Calculated properties

crystal, symmetry, system, functional, remark, result, experimental value
tetragonal PbZrO2Se, P4/mmm, at a pressure of 5 GPa, GGA-PBEsol, -, a-axis lattice constant 4.101 Å; lattice parameter c 5.295 Å; mass density 7.634 g/cm^3; mean distance to the closest neighbouring atom 2.340 Å; shortest center-to-vertex distance in the Se coordination polyhedron 2.648 Å; longest Se bond length in the first coordination shell 2.900 Å, -
monoclinic Ga2Al2P3As, Cm, -, GGA-PBE, -, a-axis lattice constant 14.60 Å; lattice constant b 3.925 Å; lattice parameter c 6.796 Å; mass density 3.482 g/cm^3; mean distance to the closest neighbouring atom 2.395 Å; β (conventional cell) 117.8 deg, -
trigonal CdZn5S4Se2, P3m1, -, GGA-PBE, -, a-axis lattice constant 3.969 Å; lattice parameter c 19.56 Å; mass density 4.515 g/cm^3; mean distance to the closest neighbouring atom 2.388 Å; shortest center-to-vertex distance in the Se coordination polyhedron 2.458 Å; longest Se bond length in the first coordination shell 2.664 Å, -
hexagonal iron selenide (FeSe), P63/mmc, -, rev-vdW-DF2, -, a-axis lattice constant 3.775 Å; lattice parameter c 4.965 Å; mass density 7.308 g/cm^3; mean distance to the closest neighbouring atom 2.495 Å; d_min(Fe–any atom) 2.483 Å, "a = 3.63, c = 5.92 Å (NiAs type (B8)), density 6.7 g/cm³ (hexagonal, 298 K)"
tetragonal Ca2NiSi2O7, P-421m, -, PBE+U, -, a-axis lattice constant 7.902 Å; lattice parameter c 5.027 Å, -
rhombohedral InGa3AlP5, R3m, -, r²SCAN, -, a-axis lattice constant 3.919 Å; lattice parameter c 48.19 Å; mass density 3.931 g/cm^3; mean distance to the closest neighbouring atom 2.376 Å; shortest center-to-vertex distance in the P coordination polyhedron 2.353 Å; longest P bond length in the first coordination shell 2.546 Å, -
monoclinic W2Mo2SSe7, Pm, -, PBE+D3(BJ), -, a-axis lattice constant 5.649 Å; lattice constant b 3.263 Å; lattice parameter c 12.70 Å; mass density 8.118 g/cm^3; mean distance to the closest neighbouring atom 2.499 Å; β (conventional cell) 90.01 deg, -
rhombohedral HgB2TiO6, R-3, +0.75% (0001) biaxial strain, GGA-PBEsol, -, a-axis lattice constant 4.880 Å; lattice parameter c 15.19 Å; mass density 5.821 g/cm^3; mean distance to the closest neighbouring atom 1.542 Å; shortest center-to-vertex distance in the B coordination polyhedron 1.382 Å; longest B bond length in the first coordination shell 1.382 Å, -
tetragonal BST50 (BaSrTi2O6), P4/mmm, "ε_[001] = +0.75%, uniaxial", GGA-PBE, -, a-axis lattice constant 3.981 Å; lattice parameter c 8.032 Å; mass density 5.436 g/cm^3; mean distance to the closest neighbouring atom 2.150 Å; shortest center-to-vertex distance in the Sr coordination polyhedron 2.778 Å; longest Sr bond length in the first coordination shell 2.815 Å, -
monoclinic TiV2NbO8, C2/m, -, GGA-PBE, -, a-axis lattice constant 9.347 Å; lattice constant b 5.925 Å; lattice parameter c 4.674 Å; mass density 4.756 g/cm^3; mean distance to the closest neighbouring atom 1.964 Å; β (conventional cell) 90.34 deg, -
tetragonal WReO6, P4/mmm, at a pressure of 8 GPa, GGA-PBEsol, -, a-axis lattice constant 3.750 Å; lattice parameter c 7.502 Å; mass density 7.337 g/cm^3; mean distance to the closest neighbouring atom 1.868 Å; shortest center-to-vertex distance in the W coordination polyhedron 1.875 Å; longest W bond length in the first coordination shell 1.894 Å, -
trigonal CoPdNi, P3m1, -, GGA-PBEsol, -, a-axis lattice constant 2.591 Å; lattice parameter c 6.195 Å; mass density 10.33 g/cm^3; mean distance to the closest neighbouring atom 2.470 Å, -
rhombohedral Cd2AlNbS6, R3, -0.75% (11-20) biaxial strain, GGA-PBE, -, a-axis lattice constant 6.361 Å; lattice parameter c 18.23 Å; mass density 4.162 g/cm^3; mean distance to the closest neighbouring atom 2.407 Å; shortest center-to-vertex distance in the Al coordination polyhedron 2.390 Å; longest Al bond length in the first coordination shell 2.487 Å, -
orthorhombic Zn3O2S, Imm2, -, GGA-PBE, -, a-axis lattice constant 3.473 Å; lattice constant b 10.42 Å; lattice parameter c 4.822 Å; mass density 4.952 g/cm^3; mean distance to the closest neighbouring atom 2.059 Å; shortest center-to-vertex distance in the Zn coordination polyhedron 2.008 Å, -
Li4AgBr5, I4/mmm, at 1 GPa, GGA-PBE, -, a-axis lattice constant 3.934 Å; lattice parameter c 27.77 Å; mass density 4.135 g/cm^3; mean distance to the closest neighbouring atom 2.702 Å; shortest center-to-vertex distance in the Br coordination polyhedron 2.676 Å; longest Br bond length in the first coordination shell 2.928 Å, -
rhombohedral Si2CGe, R3m, "ε_[0001] = +0.5%, uniaxial", GGA-PBE, -, a-axis lattice constant 3.447 Å; lattice parameter c 18.04 Å; mass density 3.778 g/cm^3; mean distance to the closest neighbouring atom 2.050 Å; shortest center-to-vertex distance in the Si coordination polyhedron 1.920 Å; longest Si bond length in the first coordination shell 2.062 Å, -
tetragonal SrInVO4, I4mm, -, r²SCAN, "doubtful: the cells may be in different spin or electronic states, so their differences needn't come from the stated change", a-axis lattice constant 3.802 Å; lattice parameter c 12.73 Å; mass density 5.727 g/cm^3; mean distance to the closest neighbouring atom 2.085 Å; shortest center-to-vertex distance in the In coordination polyhedron 2.524 Å; longest In bond length in the first coordination shell 2.720 Å, -
monoclinic Mo6C5, C2/m, -, GGA-PBE, -, a-axis lattice constant 5.364 Å; lattice constant b 9.348 Å; lattice parameter c 5.319 Å; mass density 8.407 g/cm^3; mean distance to the closest neighbouring atom 2.078 Å; β (conventional cell) 109.7 deg, -
monoclinic HfTi3Si2Ge2, Pm, "ε_[100] = -2.4%, uniaxial", GGA-PBE, -, a-axis lattice constant 5.022 Å; lattice constant b 3.754 Å; lattice parameter c 6.776 Å; mass density 6.805 g/cm^3; mean distance to the closest neighbouring atom 2.542 Å; shortest center-to-vertex distance in the Ti coordination polyhedron 2.549 Å, -
tetragonal HoCoNiSb2, P4/nmm, -, GGA-PBE, -, a-axis lattice constant 4.350 Å; lattice parameter c 10.21 Å, -
trigonal CdCu2O3, P3m1, -0.8% (0001) biaxial strain, GGA-PBEsol, -, a-axis lattice constant 3.243 Å; lattice parameter c 16.43 Å; mass density 6.383 g/cm^3; mean distance to the closest neighbouring atom 1.985 Å; shortest center-to-vertex distance in the O coordination polyhedron 1.904 Å; longest O bond length in the first coordination shell 2.189 Å, -
PtNi3Si4, Pmc21, -3% biaxial strain in the (001) plane, GGA-PBE, -, a-axis lattice constant 3.307 Å; lattice constant b 11.19 Å; lattice parameter c 5.457 Å; mass density 7.955 g/cm^3; mean distance to the closest neighbouring atom 2.299 Å; shortest center-to-vertex distance in the Pt coordination polyhedron 2.380 Å, -
L10 NiZn, -, -, GGA-PBE, -, a-axis lattice constant 2.711 Å; lattice parameter c 3.293 Å; mass density 8.514 g/cm^3; mean distance to the closest neighbouring atom 2.527 Å; shortest center-to-vertex distance in the Ni coordination polyhedron 2.527 Å; longest Ni bond length in the first coordination shell 2.711 Å, "a = 2.73, c = 3.19 Å (L1_0)"
rhombohedral lithium iron phosphate (LiFePO4), R-3, +1.5% (0001) biaxial strain, GGA-PBE, not the ground state, a-axis lattice constant 4.994 Å; lattice parameter c 23.36 Å; mass density 3.115 g/cm^3; mean distance to the closest neighbouring atom 1.672 Å; shortest center-to-vertex distance in the Li coordination polyhedron 1.823 Å; longest Li bond length in the first coordination shell 1.823 Å, "unstrained LiFePO4 (olivine, Pnma): density 3.6 g/cm³ (theoretical density)"
monoclinic TiSi3O8, C2, -, GGA-PBEsol, doubtful, a-axis lattice constant 7.377 Å; lattice parameter c 7.405 Å; average nearest-neighbor distance at the 4-coordinate Ti site 1.800 Å, -
hexagonal Cu3PAs, P-6m2, at a pressure of 4 GPa, GGA-PBEsol, -, a-axis lattice constant 3.740 Å; lattice parameter c 6.673 Å; mass density 6.091 g/cm^3; mean distance to the closest neighbouring atom 2.220 Å; shortest center-to-vertex distance in the As coordination polyhedron 2.458 Å; longest As bond length in the first coordination shell 2.458 Å, -
LiNbO2, P63/mmc, -3.6% uniaxial strain along [0001], GGA-PBEsol, -, a-axis lattice constant 2.900 Å; lattice parameter c 10.01 Å; mass density 6.008 g/cm^3; mean distance to the closest neighbouring atom 2.076 Å; shortest center-to-vertex distance in the Li coordination polyhedron 2.062 Å; longest Li bond length in the first coordination shell 2.062 Å, "unstrained LiNbO2 (P63/mmc): a = 2.9, c = 10.46 Å (experimental value quoted from earlier work)"
TaSnTe4, -, 2D sheet, GGA-PBEsol, -, a-axis lattice constant 3.731 Å; lattice constant b 7.300 Å; mean distance to the closest neighbouring atom 2.802 Å; height difference Δz between the highest and lowest atoms 3.475 Å; shortest center-to-vertex distance in the Sn coordination polyhedron 2.961 Å; longest Sn bond length in the first coordination shell 3.004 Å, -
Sr2TiSnO6, P4/mmm, at 2 GPa, r²SCAN, -, a-axis lattice constant 5.618 Å; lattice parameter c 3.988 Å; mass density 5.777 g/cm^3; mean distance to the closest neighbouring atom 2.130 Å; shortest center-to-vertex distance in the Sn coordination polyhedron 1.994 Å; longest Sn bond length in the first coordination shell 2.033 Å, -
Ge3SiC2, P3m1, -, r²SCAN, -, a-axis lattice constant 3.646 Å; lattice parameter c 8.691 Å; mass density 4.481 g/cm^3; mean distance to the closest neighbouring atom 2.074 Å; shortest center-to-vertex distance in the Si coordination polyhedron 2.308 Å; longest Si bond length in the first coordination shell 2.353 Å, -
cubic Co3Sb4O6F6, I-43m, -, PBE+U, -, a-axis lattice constant 8.290 Å, a = 8.176 Å
orthorhombic ordered Ge0.125Si0.875, Pmm2, -, GGA-PBEsol, -, a-axis lattice constant 3.866 Å; lattice constant b 7.731 Å; lattice parameter c 5.449 Å; mass density 2.745 g/cm^3; mean distance to the closest neighbouring atom 2.357 Å; shortest center-to-vertex distance in the Ge coordination polyhedron 2.387 Å, -